Simulation summary

Compound & Symmetry & Case & Functional & Result & experimental value \\
\hline
lanthanum scandium oxide & P3m1 & under an applied pressure of 16 GPa & HSE06 & calculated smallest direct gap 5.634 eV & LaScO3 (Pnma) at ambient pressure: band gap = 6.0 eV (onset of optical conductivity) \\
BaGaGeH & P3m1 & constrained to the SrGaGeH lattice & PBEsol & calculated band gap 0.4 eV & - \\
W$_2$MoReTe$_8$ & Pm & - & PBE+D3(BJ) & volume 25 Å³ per atom & - \\
cotunnite HfO2 & Pnma & -2% biaxial strain in the (010) plane & HSE06@PBE & calculated smallest direct gap 5.541 eV & unstrained HfO2 (phase not stated): smallest direct gap = 5.9 eV \\